beta-germanium disulphide by SCAN -> volume per atom 27 Å3/atom; vs lab value: volume 25.78 Å³/atom (diffraction)
chalcopyrite FeAgSe₂ by HSEsol -> calculated minimum vertical gap between the valence and conduction bands 1.72 eV